Computed values

hexagonal Sn3Y5 (0001) surface in P63/mcm by r2SCAN -> workfunction 2.60 eV
YRhPb in P-62m by PBE -> atomic volume 22.2 Å3/atom
gallium-doped germanium with a dopant concentration of 10^20.15 cm⁻³, grown at 520 °C under a hydrogen partial pressure of 10^−1 bar and subsequently annealed at 300 °C by HSE (25% exact exchange in Si, 33% in Ge) defect energies with mass action (remark: an upper limit) -> log₁₀(compensating charge density/cm⁻³) 12
Pt3Ag/Pt(111) system under conditions of 350 °C and 100 Pa by VASP (RPBE) (remark: counted from water less hydrogen) -> energy of oxygen in the adsorbed state 1.06 eV
Li-doped ZnTe (10^19.5 cm⁻³) grown at 1000 °C with an anion share of 1 by our DFT code (r²SCAN) -> common logarithm of the number of holes per cubic centimeter 19.68, E_A − E_V 0.0447 eV, supersaturation expressed as a chemical potential difference -0.520 eV
Be-doped BP (10^19.05 cm⁻³) grown at 1100 °C with an anion share of 1 by VASP (PBEsol with hybrid band edges) (remark: in holes, at the solubility limit) -> doping limit in cm⁻³ (log10) 18.03
monoclinic Au3BiIn in P21/c by r²SCAN+rVV10 -> E_f -0.08 eV/atom
monoclinic CsPdPtS3 in C2/m by r²SCAN+rVV10 -> E_f -0.80 eV/atom
RbLuW2O8 in P-3m1 by r2SCAN -> magnetic moment per atom 0.00 μB per atom
rhombohedral CaNdNi2 in R3m by r2SCAN -> E_f -0.19 eV/atom
cubic thorium monoantimonide in Fm-3m by PBE -> atomic volume 32.3 Å3/atom; vs observed: volume 31.52 Å³/atom (diffraction)
Gd3Rh4As4 in Pmmm by r2SCAN -> theoretical density 9.44 g cm⁻³, energy relative to competing phases 44 meV atom⁻¹, cohesive energy 5.23 eV/atom, total density of states (TDOS) at E_F 0.27 per eV per atom